orthorhombic tungsten phosphide, +1% uniaxial strain along [100] by GGA-PBE → cell volume per atom 14.8 Å3/atom; vs experiment: unstrained WP (Pnma): volume = 14.39 Å³/atom (diffraction)
Li2MgZrO4 (I-4m2), +1.6% uniaxial strain along [001] by GGA-PBEsol → cell volume per atom 10.0 Å3/atom
Rb2NiTe2 (Immm), -1% uniaxial strain along [010] by r²SCAN+rVV10 → cell volume per atom 32.9 Å3/atom
ilmenite-type MnNiO3 (R-3) by GGA-PBE (remark: not the ground state) → cell volume per atom 9.7 Å3/atom